Simulation summary

| Formula | Symmetry | Case | Method | Remark | Result | measured |
|---|---|---|---|---|---|---|
| orthorhombic YLa3As4 | Cmmm, #65 | same cell size and shape as La3YSb4 | vdW-DF2 | - | calculated band gap 0.30 eV | - |
| orthorhombic Na2Se | Fdd2, #43 | - | HSE06 | - | calculated band gap 2.52 eV | - |
| tetragonal ZrTe | P4/nmm, #129 | - | mBEEF | doubtful: it relaxed to a cell whose proportions differ from the given one's by over 8% | volume 27.9 Å³ per atom | ZrTe (P-6m2): volume = 23.63 Å³/atom (diffraction) |
| orthorhombic ordered Rb0.5Cs0.5O3 | Cmmm, #65 | - | r2SCAN | without LO-TO splitting | highest zone-center phonon frequency 1361 cm⁻¹ | - |
| rhombohedral VMo4ZrN6 | R3, #146 | - | r2SCAN | - | resistivity at 300 K 54.6 μΩ cm | - |
| cubic BeNaRb2F6 | Fm-3m, #225 | - | PBEsol | - | shear modulus (Hill average) 21.45 GPa; Young's modulus (Hill average) 55.69 GPa; elastic constant C11 69.15 GPa; elastic constant C12 34.32 GPa; elastic constant C44 24.66 GPa; Poisson's ratio (Hill average) 0.298 | - |
| cubic FeSc3O | Pm-3m, #221 | - | r2SCAN | - | net magnetic moment 0.23 μB per atom | - |
| fergusonite NbLuO4 | C2/c, #15 | under biaxial strain of +2% in the (001) plane, other dimensions fixed | PBEsol0+SOC | - | calculated smallest direct gap 6.136 eV; energy relative to the unstrained cell 9.920 meV/atom; mean in-plane stress, positive in tension 6.518 GPa | - |
| cubic HfCa6Se2S6 | Fm-3m, #225 | - | r2SCAN | - | hole mass (harmonic mean over directions) 0.636 m_e; highest zone-centre vibration of the computed cell 305.0 cm⁻¹; energy of mixing from Ca6HfS8 and Ca6HfSe8 in the Fm-3m structure 13.10 meV/atom | - |
| MgSnPAs | I212121 | - | r2SCAN | - | static dielectric constant 11.4 | - |
| trigonal TiAgRbF6 | P312, #149 | - | r2SCAN | - | volume 18.7 Å³ per atom | - |
| CdZr2N | R3m | - | r2SCAN | - | formation energy -1.06 eV per atom | - |
| rhombohedral IrCuS2 | R-3m, #166 | - | HSE06 | - | calculated band gap 2.05 eV | - |
| TiPt6Pd | P4/mmm | at 10 GPa | LDA | - | density of states within about 0.2 eV of the Fermi level 0.862 states/eV per atom | - |
| rhombohedral CuCNSe | R3m, #160 | same cell size and shape as CuCNS | GW (G0W0 from HSE06) | - | calculated smallest direct gap 3.432 eV | - |
| trigonal InGeAlTe3 | P3m1, #156 | - | LAK | doubtful: it relaxed to a cell whose proportions differ from the given one's by over 8% | volume 33.2 Å³ per atom | - |
| tetragonal NbYO4 | - | - | r2SCAN | - | static dielectric constant 18.6 | - |
| RbKCd2Sb2 | P-3m1 | - | BEEF-vdW | without LO-TO splitting | highest zone-center phonon frequency 143 cm⁻¹ | - |
| Mg3ZnSe4 | Amm2 | - | r2SCAN | without LO-TO splitting | highest zone-center phonon frequency 315 cm⁻¹ | - |
| tetragonal WTa3 | P4/mmm, #123 | - | PET-OMAD-S (machine-learned potential) | - | bulk modulus 199 GPa | - |
| monoclinic SnHgAgCuSe2Te2 | C2, #5 | under biaxial strain of +1.6% in the (010) plane, other dimensions fixed | r2SCAN | - | lowest optical phonon at the zone centre (negative if imaginary) 21.84 cm⁻¹ | - |
| SrMn2Sb2 | P-3m1 | -1% biaxial strain in the (0001) plane | PBEsol | not the ground state | net magnetic moment 1.30 μB per atom | - |
| orthorhombic NiTiGe | Pnma, #62 | - | vdW-DF2 | - | volume 15.0 Å³ per atom | - |
| tetragonal Mn3Al2Zr | P4/mmm, #123 | - | r2SCAN+rVV10 | - | volume 15.5 Å³ per atom | - |